CoI3 in C2/m; rev-vdW-DF2; harmonic average of the effective mass of holes over crystal directions 1.421 m_e
Cu6Fe2SnS8 in P-4m2, +1.5% biaxial strain in the (001) plane; PBEsol+DMFT (remark: not the ground state); maximum long-time d-shell magnetic moment in the paramagnetic phase 2.784 μB; maximum equal-time d-shell moment 2.970 μB
Ti3Ru2Fe in P4/mmm; WC; DOS near E_F (about ±0.2 eV) 0.322 states/eV per atom
chalcopyrite silver aluminium sulfide in I-42d, +1.5% shear, axes [110] and [001]; PBEsol+D3(BJ); calculated band gap 1.82 eV [experiment: unstrained AgAlS2 (I-42d): band gap 3.13 eV (single crystal, room-temperature gap)]
CsPtO6I in P312; TPSSh; calculated lowest direct bandgap 3.126 eV
NbMoO5 in Amm2, at 2 GPa; MS1; net magnetic moment μ 0.13 μB per atom
FePtSi in P63/mmc; DFT (PBEsol) (remark: doubtful: the cell is unstable against strain in DFT); C11 229.9 GPa; C12 299.4 GPa; C13 124.9 GPa; C33 312.2 GPa; C44 33.70 GPa
UAsSe in P4/nmm; DFT (PBEsol); lattice parameter a 3.920 Å; c 8.164 Å; calculated density 10.38 g/cm³; mean distance to the closest neighbouring atom 2.830 Å [experiment: a = 3.962, c = 8.422 Å (ZrSiS type), density 9.831 g/cm³ (PbFCl type, X-ray diffraction)]
Ba2CoCuN in P4/mmm; PET-OMat-S (machine-learned potential); C44 15.82 GPa; Hill-averaged Poisson ratio 0.299; isotropic aggregate V_P 3.971 km/s; shear sound speed (polycrystalline) 2.126 km/s; Debye temperature from elastic constants 246.8 K
Cr3Sn in Pm-3n; BEEF-vdW; compression modulus 196 GPa
epsilon-nickel nitride, (10-10)-plane biaxial strain: +2%; SevenNet-l3i5 (machine-learned potential); strain energy 3.512 meV/atom; average of the two in-plane principal stresses (tension taken as positive) 2.941 GPa
YCoGeSi in Cmcm; r2SCAN-L; calculated band gap 0.00 eV
C4H9AsO4S in Pc; SevenNet-l3i5+D3(BJ) (machine-learned potential) (remark: doubtful: it relaxed to a cell whose proportions differ from the given one's by over 8%); E_form -0.40 eV/atom
MoInOF2 in P4/mmm; PBEsol+DMFT; maximum long-time d-shell magnetic moment in the paramagnetic phase 1.481 μB; maximum equal-time d-shell moment 2.030 μB; quasiparticle mass enhancement 1/Z 3.104
Ir4Hg3Si in I4/mmm; r2SCAN+SOC; DOS near E_F (about ±0.2 eV) 0.603 states/eV per atom
C4H12Si in Pnma; r2SCAN+D3(BJ); atomic volume 9.2 Å³ per atom
Co3Ni in R-3m, (0001)-plane biaxial strain: +3%; DFT (r2SCAN); DOS near E_F (about ±0.2 eV) 0.928 states/eV per atom; mean Fermi velocity ⟨v_F⟩ 3.348 10⁵ m/s; spin polarization near the Fermi level -72.00 %; highest spin magnetic moment among all atomic sites 1.907 μB
HgCd7S6Se2 in P3m1; DFT (PBEsol); median photon energy hν for optical transitions 4.694 eV; harmonic average of the effective mass of holes over crystal directions 0.217 m_e
Bi2GeTe4 in I-4m2; DFT (LDA); calculated band gap 0.00 eV [experiment: Bi2GeTe4 (R-3m): band gap 0.23 eV]
Pb2CoVO6 in Fm-3m, on the lattice of Pb2CoNbO6; PBEsol+SOC (remark: doubtful: the cells may be in different spin or electronic states, so their differences needn't come from the stated change); net magnetic moment μ 0.35 μB per atom
C7H3F2As in P21/m, 4 GPa; rVV10 (remark: doubtful: the cell isn't fully relaxed); average electron effective mass 1.79 m_e
Ni3Au in P63/mmc; DFT (PBEsol); DOS near E_F (about ±0.2 eV) 1.821 states/eV per atom; spin polarization near the Fermi level -76.66 %; G_VRH 58.38 GPa; VRH Young's modulus 160.2 GPa; C11 297.3 GPa; C12 181.2 GPa
TaW4V4 in I4/mmm; r2SCAN+rVV10; DOS near E_F (about ±0.2 eV) 0.943 states/eV per atom
ZrSeTe in P21/m; PET-MAD-S 1.6 (machine-learned potential) (remark: doubtful: it includes the strain energy of another functional's geometry); E_form -1.32 eV/atom